Calculated properties

Formula & Space group & Case & Functional & Volume per atom [Å3/atom] & expt. \\
\hline
wurtzite InSb & P63mc & - & r2SCAN & 35.2 & InSb (F-43m): volume = 33.98 Å³/atom (diffraction) \\
ScAcTeO₆ & P312, no. 149 & uniaxially strained by -2% along [0001] & r2SCANh & 14.5 & - \\